DFT results

| Compound | Symmetry | System | Theory | Remark | Average volume per atom [Å³/atom] | experimental value |
|---|---|---|---|---|---|---|
| hexagonal Al5 C3 N1 | P6_3mc, hexagonal | -3% biaxial strain in the (10-10) plane | DFT (r2SCAN) | - | 10.8 | unstrained Al5 C3 N1 (P63mc): volume 11.22 Å³/atom (diffraction) |
| ZrW | Fd-3m | - | DFT (r2SCAN) | - | 18.4 | - |
| monoclinic O1 S3 Si2 | C2, monoclinic | +1% biaxial strain in the (010) plane | hybrid DFT (HSE06) | - | 21.2 | - |
| hexagonal Au1 Ga1 O2 | P6_3/mmc, hexagonal | - | MACE-MPA-0 (machine-learned potential) | - | 12.6 | - |
| tetragonal At2 Cl2 Cs2 Pb1 | I4/mmm, tetragonal | at 1.5 GPa | hybrid DFT (HSE06) | - | 42.3 | - |
| spinel ZnGa2O4 | Fd-3m | - | DFT (LDA) | - | 10.1 | - |
| orthorhombic Co1 Er1 Zn1 | Imma, orthorhombic | - | DFT (r2SCAN) | doubtful: it relaxed to a cell whose proportions differ from the given one's by over 8% | 16.7 | - |
| trigonal Hg1 Pb2 S2 Se1 | P-3m1, trigonal | - | DFT (r2SCAN) | - | 25.5 | - |
| hexagonal Na3 P1 | P6/mmm, hexagonal | - | DFT (r2SCAN) | - | 30.4 | Na3 P1 (P63/mmc): volume 23.32 Å³/atom (165 K, diffraction) |
| Ga2InSbTe6 | Cm | - | r²SCAN+D3(BJ) | - | 31.4 | - |
| NiPd3Si8 | Pm-3m | - | PET-OMat-S (machine-learned potential) | - | 15.6 | - |
| Cu2Sb | P4/nmm | - | DFT-PBEsol | - | 15.8 | volume 16.28 Å³/atom (diffraction) |
| BaSrTe2O8 | R-3 | - | DFT-PBEsol | - | 16.7 | - |
| Li4NCl | R-3m | -1% biaxial strain in the (0001) plane | DFT-PBEsol | - | 12.1 | - |
| K2Mg2Si2O7 | P-31m | at 1.5 GPa | DFT-PBEsol | - | 11.2 | - |
| trigonal Mo3 S5 Se1 | P3m1, trigonal | - | r²SCAN+D3(BJ) | - | 18.2 | - |